DFT results

crystal  symmetry  lab value  method  volume [Å³ per atom]
beta-HgS  -  volume 25.05 Å³/atom (diffraction)  revPBE  27.9
AlCo  P-6m2  -  GGA-PBEsol  11.9
Cd$_{3}$Ag$_{3}$In$_{2}$  Fmmm  -  SevenNet-0 (machine-learned potential)  20.8
ZrGe$_{2}$O$_{6}$  C222  -  rigid-ion Morse (force field)  20.2